First-principles data

formula, symmetry, system, observed, theory, volume [Å³/atom]
Ga2PSb, P3m1, -, -, PBEsol, 24.2
CdHgS2, R3m, +1.5% biaxial strain in the (10-10) plane, -, r2SCAN, 26.0
zircon-type HfSiO4, -, +0.75% axial strain in the [110] direction, unstrained HfSiO4 (I41/amd): volume = 10.73 Å³/atom (diffraction), PBEsol, 10.7
LiBiSi2O6, R3, -, -, PBEsol, 9.1
HgGe2SnS4, Cmmm, -, -, PBEsol, 20.6
Sr3Zr2O7 (strontium zirconium oxide), I4/mmm, -, -, MACE-MPA-0 (machine-learned potential), 15.5
TiMo2TaS8 (titanium molybdenum tantalum sulfide), P-6m2, -, -, rev-vdW-DF2, 18.5
MgVO3 (magnesium vanadium oxide), Cmcm, -, MgVO3 (Cmmm): volume = 13.88 Å³/atom (diffraction), MACE-MPA-0 (machine-learned potential), 14.6